Formula  Space group  System  Method  Remark  Result  expt.
Cs2AuCrCl6  I4/mmm  -  r2SCAN+U  -  net moment 0.00 μB/atom  -
AgZr2Se4  P-3m1  -  r2SCAN+D4  -  net moment 0.00 μB/atom  -
Y2FeC4  Ibam  -  GGA-PBE  -  net moment 0.00 μB/atom  -
Sr₃Tb₂Si₃O₁₂  Ia3̄d  -  r2SCAN meta-GGA  -  bulk modulus 124 GPa; shear modulus 62 GPa; Young's modulus 160 GPa  -
Na₃CuC₄  R3m  start: r²SCAN  G₀W₀@r2SCAN  -  least direct gap by G0W0 from r2SCAN 4.54 eV; excess of the least direct gap over the band gap by G0W0 from r2SCAN 0.10 eV  -
WTeO₅  P2₁  -  HSE06 hybrid DFT  -  theoretical band gap 3.59 eV  -
InCrSe3  R3m  -  r2SCAN+rVV10  the magnetic order is undecided  largest atomic moment 3.01 μB; magnetisation 0.29 T; lead of parallel spins over the best other order 0.0 meV per magnetic atom  -
K₃CoO₂(O₂)  Pmma  -  HSE06 hybrid DFT  -  net moment 0.25 μB/atom  -
LuPdPb  F4̄3m  -  r2SCAN meta-GGA  -  volume 24.0 Å³/atom  -
RbNaO2  Pnma  -  r2SCAN meta-GGA  -  net moment 0.00 μB/atom  -
NaGdW₂O₈ (sodium gadolinium tungstate)  I4̄  -  r2SCAN meta-GGA  -  volume 12.9 Å³/atom  -
SrI₂ (strontium iodide)  Pnma  -  r2SCAN meta-GGA  -  shear modulus 8 GPa; Young's modulus 21 GPa  -
YAuSi  P6̄m2  -  r2SCAN meta-GGA  -  volume 20.8 Å³/atom  YAuSi (P63mc): volume 20.03 Å³/atom (diffraction)
Na5Mn5P4N  Pmmn  -  r2SCAN meta-GGA  -  largest atomic moment 3.72 μB; magnetisation 0.00 T; lead of parallel spins over the best other order -544 meV per magnetic atom  -
Er₂Be₆O₉  C2  -  GGA-PBE  -  shear modulus 83 GPa; Young's modulus 209 GPa  -
NaLi5B2N4  P21  -  r2SCAN meta-GGA  -  net moment 0.00 μB/atom  -